Simulation summary

crystal & symmetry & case & measured & method & remark & result \\
\hline
half-Heusler MgPdSb & - & - & - & r2SCAN with spin-orbit coupling & - & r2SCAN average energy separation of spin-split bands at the Fermi level 34 meV \\
B4 ZnO & - & carriers: electrons & - & PBEsol, with the gap widened to HSE06's & - & optical dielectric constant ε_∞ with the gap opened to match HSE06 4.1; static dielectric constant ε_0 with a scissor correction to the HSE06 gap 9.3 \\
CaGeAsBr3 & P3m1 & - & - & r2SCAN+rVV10 & - & calculated density 4.01 g/cc; E_compound − E_competing phases 53 meV/atom; cohesive energy of the solid 3.55 eV per atom \\
LiGa2Al2 & I4/mmm & - & - & phonons alone in r2SCAN, at 300 K & - & electron mean free path λ at room temperature (r2SCAN) 11.2 nm \\
ScRhBi & F-43m & - & - & r2SCAN & - & calculated density 9.00 g/cc; E_compound − E_competing phases -54 meV/atom; cohesive energy of the solid 4.71 eV per atom; N(E_F) 0.86 per eV per atom \\
Sr2PdH5 & I4mm & - & - & r2SCAN & - & total magnetic moment per atom 0.00 μ_B/atom \\
Ca2InS2Br3 & C2/m & - & - & r2SCAN & - & E_f -1.76 eV per atom \\
ZrOs2 & I4/mmm & - & - & PBE & - & calculated density 15.60 g/cc; E_compound − E_competing phases 569 meV/atom; cohesive energy of the solid 7.49 eV per atom; N(E_F) 1.00 per eV per atom \\
LiMgPdSn & F-43m & - & - & r2SCAN & - & total magnetic moment per atom 0.00 μ_B/atom \\
perovskite CaHfS3 & - & - & - & r2SCAN & - & E_f -2.04 eV per atom \\
BaGaO(BO3) & P-6 & - & - & r2SCAN & - & total magnetic moment per atom 0.00 μ_B/atom \\
Ba2Mg17 & R-3m & - & - & r2SCAN & - & solar absorptance of a flat surface 23 %; plasmonic quality factor −ε_1/ε_2 at 350 nm 2.31; reflectivity at 350 nm 77 %; T_vis (daylight, 10 nm thick film) 25 %; 350 nm reflectivity contrast between light polarizations 0 points; ratio of the second-largest to the largest principal plasma energy 0.88 \\
SbTe2 & P-3m1 & - & - & r2SCAN, from the Fermi surface & - & direction-averaged plasma frequency 4.42 eV \\
antiperovskite Ce3AlN & - & - & - & r2SCAN & the magnetic order is undecided & largest atom-resolved magnetic moment 0.77 μB; volume magnetization μ_0M 0.26 T; Fermi-level spin polarization magnitude 58 %; energy of the lowest non-ferromagnetic order relative to the ferromagnetic state 0.0 meV per magnetic atom \\
CsBrF6 & R-3 & - & volume = 17.48 Å³/atom (diffraction) & r2SCAN+rVV10 & - & volume 17.0 Å³ per atom \\
Pd5ZnSe & P4/mmm & - & - & r2SCAN & - & calculated density 10.26 g/cc; E_compound − E_competing phases -15 meV/atom; cohesive energy of the solid 3.84 eV per atom; N(E_F) 0.26 per eV per atom \\